DFT results

According to HSE06, a 2D slab of GeSSe (+1.5% biaxial strain in its plane) has a calculated band gap of 0.91 eV.
At the HSE06@PBE level, cubic perovskite yttrium orthoaluminate (Pm-3m) (at 5 GPa) shows a calculated band gap of 4.70 eV.
At the HSE06@PBE level, yttrium(III) selenide (Pnma) (+2% biaxial strain in the (001) plane, other dimensions held) shows a calculated band gap of 1.29 eV.
At the GW (G0W0@PBE) level, lead titanate (P4mm) (+3.6% biaxial strain in the (001) plane, other dimensions held) shows a calculated band gap of 3.16 eV.
According to HSE06, Y2LuLaO6 (Pm) has a calculated band gap of 5.44 eV.
At the HSE03 level, Cr2F5 (C2/c) (spins alternating (001) planes) shows a calculated band gap of 2.47 eV.
According to PBE, beta-lithium orthovanadate (-0.8% uniaxial strain along [010]) has a calculated band gap of 3.93 eV. As measured, unstrained Li3VO4 (Pmn21) has an optical gap of 3.87 eV (single crystal, UV-visible transmission edge).
At the B3LYP level, lead metaantimonate (R-3m) (at 3 GPa) shows a calculated band gap of 3.89 eV. In experiments on PbSb2O6 (P-31m), the optical gap is 3.54 eV (taking the edge as indirect, at an unstated temperature, by diffuse reflectance, on a powder).
According to GW (G0W0@PBE), ScAlO3 (P3m1) has a calculated band gap of 5.41 eV.
At the PBEsol0 level, ScBi2FeO6 (R3) (+4.5% shear strain between [11-20] and [0001]) (remark: not the ground state) shows a calculated band gap of 4.16 eV.
According to GFN1-xTB (tight binding), AlB3As4 (Imm2) has a calculated band gap of 0.00 eV.
According to HSE06@PBE, BiLiCs2Cl6 (Fm-3m) has a calculated band gap of 4.56 eV.
At the PBEsol level, KSe3I (R3m) shows a calculated band gap of 0.86 eV.
At the RPBE level, Cu2TaTi (Pmm2) shows a calculated band gap of 0.00 eV.
According to WC, SnCs2Br3I3 (Fmm2) (+4.5% shear strain between [001] and [010]) has a calculated band gap of 0.27 eV. Experimentally, unstrained SnCs2Br3I3 (cubic, Fm-3m) has a band gap of 1.43 eV.
At the PBEsol level, NiCoGeSi (Pmc2_1) (+0.75% uniaxial strain along [010]) shows a calculated band gap of 0.00 eV.
According to GW (G0W0@PBE), ordered W0.5Mo0.5SeTe (P3m1) (at 3 GPa) (remark: doubtful) has a calculated band gap of 0.67 eV.
At the PBE level, ZrPtS2Se2 (P3m1) shows a calculated band gap of 0.00 eV.
At the PBE0@PBE level, SeICl (R-3) shows a calculated band gap of 2.19 eV.
At the WC level, TaNbAsP (Imm2) (-0.8% uniaxial strain along [010]) shows a calculated band gap of 0.00 eV.
At the PBE level, normal spinel magnesium orthotitanate (Fd-3m) (at 5 GPa) shows a calculated band gap of 4.45 eV.
At the PBEsol level, Ga2YLuO6 (Imm2) shows a calculated band gap of 3.72 eV.
At the HSEsol level, Tl3SbI6 (Fm-3m) (at 6 GPa) shows a calculated band gap of 0.00 eV.
At the PBEsol level, Cu5Ir5YNa (Cmm2) shows a calculated band gap of 0.00 eV.
At the GW (G0W0@PBE) level, lithium niobite (P6_3/mmc) shows a calculated band gap of 2.36 eV.
According to PBE+D3(BJ), VHfSe4 (P2/m) (on the lattice of HfTaSe4) has a calculated band gap of 0.00 eV.
According to HSE06@PBE, CdZnSi2S6 (R3) (+2.25% shear strain between [11-20] and [1-100]) has a calculated band gap of 2.35 eV.
At the PBEsol level, ordered Ga1.5Al0.5O3 (Cm) shows a calculated band gap of 2.46 eV. Measurements on Ga1.5Al0.5O3 (alloy, monoclinic beta, C2/m) find a band gap of 5.15 eV (film, XPS energy loss onset).
According to PBE+D3(BJ), trigonal selenium (+1% biaxial strain in the (0001) plane) (remark: doubtful: it relaxed to a cell whose proportions differ from the given one's by over 8%) has a calculated band gap of 0.53 eV. In experiments on unstrained Se (P3121), the band gap is 1.8 eV (298 K).
At the HSE06 level, rock-salt sodium fluoride shows a calculated band gap of 8.68 eV. Experimentally, NaF (Fm-3m) has a band gap of 11.6 eV (NaCl structure).
According to rev-vdW-DF2, SnPbCTe (R3m) (+3% uniaxial strain along [11-20]) has a calculated band gap of 0.00 eV.
According to MS2, calcium stannate (R-3) (+1% uniaxial strain along [0001]) has a calculated band gap of 3.40 eV. Experiment gives unstrained CaSnO3 (R-3) a band gap of 4.4 eV (powder, optical absorption).